Compound  Symmetry  Case  Method  Remark  Result  lab value
orthorhombic CuZn2InS4(1 1 0) surface  No. 31  -  r2SCAN meta-GGA  -  VBM depth below vacuum 5.5 eV  -
orthorhombic Ba2ThSe4  No. 55  -  r2SCAN meta-GGA  -  high-frequency dielectric constant ε∞ (r2SCAN) 5.35  -
orthorhombic CuMg2InSe4  No. 31  -  r2SCAN meta-GGA  -  heat of formation -1.0 eV/atom  -
CuNbO3  R-3  -  r2SCAN meta-GGA  -  mean atomic volume 11 Å³ per atom  CuNbO3 (C2/m): volume = 13.54 Å³/atom (diffraction)
monoclinic La3CS2  No. 12  -  r2SCAN meta-GGA  -  heat of formation -1.7 eV/atom  -
orthorhombic Nb8Ru(1 1 1) surface  No. 69  -  r2SCAN+rVV10  -  E_surf 2.9 J/m^2  -
monoclinic ScP3O9  No. 9  -  r2SCAN meta-GGA  -  mean atomic volume 13 Å³ per atom  ScP3O9 (I-43d): volume = 14.24 Å³/atom (diffraction)
AgBC4N4  P-43m  -  r2SCAN meta-GGA  without LO-TO splitting  top zone-centre optical mode 2321 cm^-1  -
Bi2MoO6  Pca21  (131) surface  r2SCAN+rVV10  -  E_surf 0.8 J/m^2  -
orthorhombic BaZnF4  No. 36  -  r2SCAN+rVV10, at 0 K, by one route  -  Ps 9.2 μC cm⁻²  spontaneous polarisation = 9.7 μC/cm²
monoclinic CuCdAlS3  No. 8  -  r2SCAN's bands fitted to HSE06's (with spin-orbit coupling)  -  HSE06 band gap of the underlying bands, including spin–orbit coupling 1.92 eV  -
orthorhombic Dy6Ni2Si  No. 71  -  r2SCAN meta-GGA  -  avg. imaginary dielectric constant from band-to-band transitions (800–2500 nm) 37.9; mean absorption cross section per unit volume of a small sphere in water at wavelengths from 700 to 1350 nm 5.5 μm² per μm³; mean absorption cross section per unit volume of a small sphere in water at wavelengths from 400 to 700 nm 16.2 μm² per μm³  -
monoclinic Zn3Mo2O9  No. 11  -  r2SCAN meta-GGA  -  magnetization M 0.0 μB per atom  -
monoclinic CdP4  No. 14  -  Boltzmann equation in the hybrid HSE06  -  off-diagonal fraction κOD/κL at 300 K from phonon Boltzmann transport at the HSE06 level 13.05 %; max-to-min anisotropy ratio of the phonon thermal conductivity at 300 K from HSE06 BTE calculations 2.33; HSE06 Boltzmann-transport lattice thermal conductivity κl along the poorest-conducting direction at 300 K 0.62 W m-1 K-1; average phonon linewidth-to-frequency ratio at 300 K from the Boltzmann transport equation with HSE06 6.38 %; average lattice thermal conductivity at 300 K from the Boltzmann transport equation (HSE06) 1.07 W m-1 K-1; average lattice thermal conductivity at 300 K for a grain size of 20 nm (HSE06) 0.889 W m-1 K-1  -
rhombohedral Mg5Ta3N8  No. 166  -  r2SCAN meta-GGA  -  signed spin polarisation of the current (majority +, minority −) 0.00 %; lowest plasma frequency ωp along any direction 2.69 eV; highest Drude plasma frequency along any direction 3.59 eV; resistivity scaling figure of merit ρ0 × λ 24.2 10⁻¹⁶ Ω m²; ρ0λ along the optimal transport axis 21.5 10⁻¹⁶ Ω m²; product of bulk resistivity and mean free path along the least favourable axis 32.4 10⁻¹⁶ Ω m²  -
monoclinic Ca2InTaO6(1 0 -1) surface  No. 14  -  r2SCAN meta-GGA  -  E_surf 1.4 J/m^2  -